| Compound | Space group | Case | Theory | Remark | Computed VBM–CBM gap [eV] | observed |
|---|---|---|---|---|---|---|
| Fe$_7$Mn$_3$ | P3m1 | - | vdW-DF2 | - | 0.00 | - |
| Ru3Al2Si | Cmmm | +4.5% biaxial strain in the (100) plane, other dimensions held | SCAN+rVV10 | - | 0.00 | - |
| AgCuAuI$_2$Br$_2$ | Aem2 | - | r2SCAN | - | 0.00 | - |
| Ga2Al2B3As7 | R3m | at 5 GPa | HSE06 | - | 1.01 | - |
| C8H6Te2 | P21/c | at 0.5 GPa | HSE06+D3 | - | 2.69 | - |
| AgNa2VSe4 | I-42m | on the lattice of KNa2VSe4 | HSE06 | - | 1.26 | - |
| Y$_3$Ru$_2$Zn$_4$ | C2/m | biaxially strained by +1% in the (001) plane | HSE06 | - | 0.00 | - |
| CrGa$_2$As$_2$ | Ibam | - | PBEsol+DMFT | - | 0.00 | - |
| Sn$_4$S$_3$Te | C2/m | - | HSE06 | - | 0.00 | - |
| Li3AsSSe3 | Cm | - | HSE06 | doubtful: a label or description may not fit the structure that was computed | 2.56 | - |
| CO$_2$ | P4$_2$/mnm | - | DD-r2SCANH | - | 11.94 | - |
| BaSrZr$_2$O$_6$ | R3m | under 15 GPa pressure | HISS+SOC | doubtful: the cell's symmetry or starting geometry may have kept it from a lower structure | 5.82 | - |
| Al$_8$SiCN$_4$S$_2$ | Amm2 | -1.5% [100] uniaxial strain | MS0 | - | 0.00 | - |
| Ni2MnFe | Pmm2 | - | HSE12 | - | 0.00 | - |
| La$_3$Pt$_3$InGaSn | Pm | biaxially strained by -4.5% in the (100) plane, cell otherwise fixed | HSE06 | - | 0.00 | - |
| Pb5SnZnSe7 | R3m | +2% uniaxial strain along [0001] | HSE06 | - | 0.60 | - |
| CoNi5S8 | F-43m | +1.6% uniaxial strain along [110] | optPBE-vdW | - | 0.00 | - |
| C$_2$Br$_3$N | P2$_1$/c | under 1.5 GPa pressure | evGW0@PBEsol | - | 6.00 | - |
| Hf$_2$V$_7$C$_6$ | P1 | - | HSE06 | - | 0.00 | - |
| ScAl$_6$GaN$_8$ | P3m1 | under uniaxial strain of +3.6% in the [0001] direction, other dimensions fixed | HSE06 | - | 3.61 | - |
| Zn$_2$HgS$_2$Te | I-4m2 | under 1.5 GPa pressure | r2SCAN | - | 0.86 | - |
| Ca$_2$YSe$_3$ | P-3m1 | - | r2SCAN+D3(BJ)-ATM | - | 0.00 | - |
| Lu$_2$Co$_3$NiSi$_4$ | C222 | - | HSEsol | - | 0.00 | - |
| KNi$_2$Se$_2$ | I4/mmm | in the KNi$_2$S$_2$ lattice | vdW-DF-cx | - | 0.00 | unstrained KNi2Se2 (I4/mmm): band gap = 0 eV (a metal, no gap) |